{"formula": "MgRuIn2", "sg": "No. 63", "case": "(010) slab, 10.5 Å film", "xc": "r2SCAN", "DOS within ~0.2 eV of E_F [states/eV per atom]": 0.355}
{"formula": "CaIn3Bi2", "sg": "No. 15", "case": "(110) slab, 11.2 Å film", "xc": "r2SCAN", "DOS within ~0.2 eV of E_F [states/eV per atom]": 0.240}
{"formula": "Nd2Cu2Cd", "sg": "No. 65", "case": "(110) slab, 4.0 Å film", "xc": "PBEsol+SOC", "remark": "doubtful: differences from other cells or methods may come from unequal k-meshes, smearings or other settings", "DOS within ~0.2 eV of E_F [states/eV per atom]": 2.595, "magnitude of the largest atomic orbital magnetic moment [μB]": 2.424}
{"formula": "V3W5", "sg": "No. 123", "case": "(110) slab, 6.5 Å film", "xc": "HISS", "DOS within ~0.2 eV of E_F [states/eV per atom]": 0.729}
{"formula": "Ba2NbO4", "sg": "No. 139", "xc": "PBEsol", "DOS within ~0.2 eV of E_F [states/eV per atom]": 0.380}
{"formula": "Nb5Ga3", "case": "(101) thin film, about 11 Å thick", "xc": "PBEsol", "DOS within ~0.2 eV of E_F [states/eV per atom]": 0.880}
{"formula": "NiCu2Si", "sg": "No. 119", "case": "(100) slab, 7.2 Å film", "xc": "HSE06", "DOS within ~0.2 eV of E_F [states/eV per atom]": 0.327}
{"formula": "PdAg4Sn", "sg": "No. 12", "case": "(010) slab, 4.3 Å film", "xc": "HSE06", "remark": "doubtful", "DOS within ~0.2 eV of E_F [states/eV per atom]": 0.152}
{"formula": "Rh2Au3Zn4", "sg": "P-3m1", "case": "(0001) surface, 8.2 Å film", "xc": "r²SCAN+SOC", "DOS within ~0.2 eV of E_F [states/eV per atom]": 0.456}
{"formula": "ZrAu2Ga", "sg": "No. 225", "case": "(110) slab, 11.6 Å film", "xc": "HSE06", "DOS within ~0.2 eV of E_F [states/eV per atom]": 0.416}
{"formula": "ZrTiTe3", "sg": "No. 11", "case": "(010) slab, 9.5 Å film", "xc": "r²SCAN+D3(BJ)-ATM", "DOS within ~0.2 eV of E_F [states/eV per atom]": 0.475}
{"formula": "NaBa2RuO6", "sg": "No. 225", "xc": "HSE06", "remark": "doubtful: the run may have ended in a false, metastable or unconverged electronic or spin state", "DOS within ~0.2 eV of E_F [states/eV per atom]": 0.341, "DOS spin polarization near E_F [%]": 100}
{"formula": "Fe5Zn", "sg": "Cmmm", "case": "(010) surface, 17.8 Å film", "xc": "MS-PBEl", "DOS within ~0.2 eV of E_F [states/eV per atom]": 0.727, "DOS spin polarization near E_F [%]": -20.07, "maximum atom-resolved spin moment [μB]": 2.856}
{"formula": "V11Pt", "sg": "No. 71", "case": "(001) slab, 18.7 Å film", "xc": "r²SCAN+SOC", "DOS within ~0.2 eV of E_F [states/eV per atom]": 1.101}
{"formula": "NbMoN", "sg": "No. 156", "case": "(11-20) slab, 4.6 Å film", "xc": "WC", "DOS within ~0.2 eV of E_F [states/eV per atom]": 1.095}
{"formula": "HfCu4Zn4", "sg": "No. 139", "xc": "r²SCAN+rVV10+SOC", "DOS within ~0.2 eV of E_F [states/eV per atom]": 0.288}
{"formula": "PdAgF4", "sg": "C2/m", "case": "(100) surface, 14.3 Å film", "xc": "r2SCAN", "DOS within ~0.2 eV of E_F [states/eV per atom]": 0.338}
{"formula": "CaScPt2Ga2", "sg": "No. 164", "case": "(11-20) slab, 6.6 Å film", "xc": "HSE12s", "DOS within ~0.2 eV of E_F [states/eV per atom]": 0.739}
{"formula": "MgTaPt2", "sg": "P4/mmm", "xc": "r²SCAN+SOC", "DOS within ~0.2 eV of E_F [states/eV per atom]": 0.364, "mean Fermi speed [10⁵ m/s]": 6.338}
{"formula": "UIrAl", "sg": "No. 189", "expt.": "ordered moment 0.93 μB (for U, neutron diffraction)", "xc": "r2SCAN", "DOS within ~0.2 eV of E_F [states/eV per atom]": 0.810, "DOS spin polarization near E_F [%]": 30.73, "maximum atom-resolved spin moment [μB]": 1.986}
{"formula": "LaRhBN", "sg": "No. 129", "case": "(001) slab, 7.5 Å film", "xc": "HSE06", "DOS within ~0.2 eV of E_F [states/eV per atom]": 0.253}
{"formula": "Ca2Mg5Y", "sg": "No. 139", "case": "(100) slab, 8.0 Å film", "xc": "r²SCAN+D3(BJ)-ATM", "remark": "doubtful", "DOS within ~0.2 eV of E_F [states/eV per atom]": 0.718}
{"formula": "Ca3Ni2Ga3", "sg": "No. 12", "xc": "HSE06", "DOS within ~0.2 eV of E_F [states/eV per atom]": 0.402}
{"formula": "WPd3Cu2", "sg": "No. 123", "case": "(110) slab, 7.8 Å film", "xc": "r²SCAN+SOC", "remark": "doubtful", "DOS within ~0.2 eV of E_F [states/eV per atom]": 0.671}
{"formula": "WRu3", "sg": "No. 139", "case": "(100) slab, 5.7 Å film", "xc": "r2SCAN", "remark": "doubtful", "DOS within ~0.2 eV of E_F [states/eV per atom]": 1.142}
{"formula": "Au2SnBi", "case": "(001) thin film, about 8 Å thick ({10-10} on the underlying hexagonal axes), with In for the outermost Bi", "xc": "PBEsol", "DOS within ~0.2 eV of E_F [states/eV per atom]": 0.461}
{"formula": "AgInSeTe", "sg": "R3m", "xc": "BEEF-vdW", "DOS within ~0.2 eV of E_F [states/eV per atom]": 0.276, "mean Fermi speed [10⁵ m/s]": 3.106}
{"formula": "Zr2O", "sg": "No. 58", "xc": "LDA", "DOS within ~0.2 eV of E_F [states/eV per atom]": 0.492}
{"formula": "NbSiSb", "sg": "No. 129", "case": "(100) slab, 9.1 Å film", "xc": "HSE06", "DOS within ~0.2 eV of E_F [states/eV per atom]": 0.355}
{"formula": "LaAgZn2", "sg": "No. 225", "case": "(110) slab, 9.7 Å film", "xc": "HSE06", "DOS within ~0.2 eV of E_F [states/eV per atom]": 0.648}
{"formula": "ZrTiCu", "case": "(110) film, about 9 Å thick, with Au for the outermost Cu", "xc": "v2-sregTM", "DOS within ~0.2 eV of E_F [states/eV per atom]": 0.949, "DOS spin polarization near E_F [%]": 6.15, "maximum atom-resolved spin moment [μB]": 0.752}
{"formula": "VWSn", "sg": "No. 139", "case": "(110) slab, 8.9 Å film", "xc": "HSE06", "DOS within ~0.2 eV of E_F [states/eV per atom]": 0.364, "DOS spin polarization near E_F [%]": -47.36, "maximum atom-resolved spin moment [μB]": 1.926}